As measured, K2ReBr6 (Fm-3m) has a volume of 31.65 Å³/atom (diffraction). antifluorite potassium hexabromorhenate was studied in r2SCAN+rVV10, where its atomic volume equals 30.4 Å^3/atom.
orthorhombic CaMg₂Pt (#63) was studied in DFT-PBE, where its crystallographic density D_x equals 5.12 g/cm³, its formation energy with respect to competing phases equals -12 meV/atom, its cohesive energy of the solid equals 3.26 eV/atom and its total density of states (TDOS) at E_F equals 0.58 per eV per atom.
orthorhombic B₄GdTc (#65) was studied in DFT-r2SCAN, where its atomic volume equals 10.4 Å^3/atom.
As measured, CaS (Fm-3m) has a density of 2.59 g/cm³ (oldhamite, calculated from X-ray cell) and a cohesive energy of 222 kcal/mol. rock-salt calcium sulfide (#225) was studied in DFT-r2SCAN, where its crystallographic density D_x equals 2.59 g/cm³, its formation energy with respect to competing phases equals -399 meV/atom and its cohesive energy of the solid equals 4.98 eV/atom.
Measurements on CuGaO2 (R-3m) find a band gap of 2.55 eV (powder, optical absorption). Within DFT-HSE06, delafossite CuGaO2 (R-3m) is found to have a theoretical VBM–CBM gap of 2.50 eV.
Mn3CoRh2As3 (Amm2) was studied in DFT-r2SCAN, where its crystallographic density D_x equals 8.35 g/cm³, its formation energy with respect to competing phases equals 14 meV/atom, its cohesive energy of the solid equals 4.21 eV/atom and its total density of states (TDOS) at E_F equals 0.57 per eV per atom.
orthorhombic CuNi₃O₄ (#65) was studied in r2SCAN+U, where its atomic volume equals 9.3 Å^3/atom.
hexagonal Au₅K (#191) was studied in DFT-r2SCAN, where its enthalpy of formation equals -0.25 eV/atom.
In the lab, ScTe (hexagonal, P63/mmc) shows a density of 5.65 g/cm³ (298 K). Within DFT-PBE, hexagonal scandium monotelluride (#194) is found to have a crystallographic density D_x of 5.62 g/cm³, a formation energy with respect to competing phases of 14 meV/atom, a cohesive energy of the solid of 4.43 eV/atom and a total density of states (TDOS) at E_F of 0.58 per eV per atom.
Within PBE force theorem, mean field, hexagonal Co₃Fe₂Y (#191) (transition: Curie) is found to have a mean-field Curie temperature from the magnetic force theorem of 1781 K.
hexagonal PbS₃Ta₂ (#187) was studied in DFT-r2SCAN, where its magnetization M equals 0.00 μ_B/atom.
Within DFT-PBE, monoclinic O₆Sb₂U (#12) is found to have a crystallographic density D_x of 6.53 g/cm³, a formation energy with respect to competing phases of -3 meV/atom and a cohesive energy of the solid of 5.46 eV/atom.
Within PET-OMat, anharmonic (SCPH), on a structure that the potential relaxed and DFT didn't, cubic Ba₂CrO₆Ta (#225) (temperature: 300) is found to have a static ω_min in the supercell (SCPH, ML potential, T = 300 K) of 66 1/cm, a static ω of the softest cell-doubling phonon (T = 300 K, SCPH, ML potential) of 84 1/cm, an anharmonicity score σ^A with quantum zero-point fluctuations at 300 K from SCPH using an MLIP of 0.20, a SCPH phonon free energy at 300 K using a machine learning interatomic potential of 24.8 meV/atom, a temperature above which the structure is dynamically stable by SCPH with a machine-learning interatomic potential of 0.0 K and a σ^A (300 K, SCPH, MLIP, no zero-point motion) of 0.18.
Within r2SCAN+rVV10, SrPtSb-type AsBaPt is found to have a crystallographic density D_x of 8.79 g/cm³, a cohesive energy of the solid of 4.93 eV/atom and a total density of states (TDOS) at E_F of 0.552 per eV per atom.
Within DFT-r2SCAN, hexagonal AlSb₃Ti₅ (#193) is found to have an atomic volume of 17.9 Å^3/atom.
As measured, K2SiF6 (Fm-3m) has a formation enthalpy of -2956 kJ/mol (298 K). Within DFT-HSE06, hieratite (potassium hexafluorosilicate) is found to have an enthalpy of formation of -3.30 eV/atom.
triclinic F₆MnNaNi (#1) was studied in r2SCAN+U, where its enthalpy of formation equals -2.65 eV/atom.
Within DFT-PBE, cubic PtYb₂ (#205) is found to have an atomic volume of 28.4 Å^3/atom.
Within DFT-r2SCAN, rhombohedral Cs₂F₆NaV (#166) is found to have a magnetization M of 0.00 μ_B/atom.
Within r2SCAN+D4, HfP2O6F2 (P-3m1) is found to have a magnetization M of 0.00 μ_B/atom.
Within DFT-r2SCAN, hexagonal Hf₃Ir₃Ti₂ (#193) is found to have an enthalpy of formation of -0.90 eV/atom.
Within DFT-PBE, orthorhombic CoMnSi (#62) is found to have an enthalpy of formation of -0.43 eV/atom.
Within DFT-r2SCAN, Ba2Fe2O5 (Imma) is found to have a degree of spin polarisation of a current flowing in the best direction of 0.0 %, a largest altermagnetic band splitting of 0.00 eV, an average altermagnetic spin splitting of 0.000 eV and an energy of the lowest non-altermagnetic order relative to the lowest altermagnetic order of -36.3 meV per magnetic atom.
rhombohedral CGaHfTa (#160) was studied in PBEsol, from the elastic constants, where its polycrystalline longitudinal sound velocity equals 4.99 km s⁻¹, its v_t (polycrystal) equals 2.81 km s⁻¹ and its Debye characteristic temperature from elastic data equals 374 K.
Measurements on MgWO4 (wolframite, monoclinic, P2/c) find a band gap of 4.06 eV. orthorhombic magnesium tungstate (#63) was studied in DFT-HSE06, where its theoretical minimum direct band gap equals 6.36 eV.
Within DFT-PBE, monoclinic BRbSe₃ (#9) is found to have an enthalpy of formation of -0.56 eV/atom.
rhombohedral potassium hexafluoroaurate (#166) was studied in DFT-r2SCAN, where its enthalpy of formation equals -1.69 eV/atom.
Within r2SCAN+rVV10, Tl2CuAu3Se3 (P2/c) is found to have a crystallographic density D_x of 9.99 g/cm³ and a cohesive energy of the solid of 3.39 eV/atom.
orthorhombic lanthanum oxycarbonate (#40) was studied in DFT-PBE, where its crystallographic density D_x equals 5.25 g/cm³, its formation energy with respect to competing phases equals 20 meV/atom and its cohesive energy of the solid equals 6.80 eV/atom.
trigonal InLu₂N₃ (#164) was studied in G0W0 from r2SCAN, where its theoretical direct–fundamental quasiparticle gap difference (G₀W₀, electron–hole interaction neglected) equals 0.90 eV.
LiCaSi (Immm) was studied in DFT-r2SCAN, where its enthalpy of formation equals -0.30 eV/atom.
When S3Sb4Se3 (alloy, Pnma) is measured, the band gap is 1.33 eV (nanostructure, optical absorption). orthorhombic S₃Sb₄Se₃ (#26) was studied in DFT-HSE06, where its theoretical minimum direct band gap equals 1.60 eV.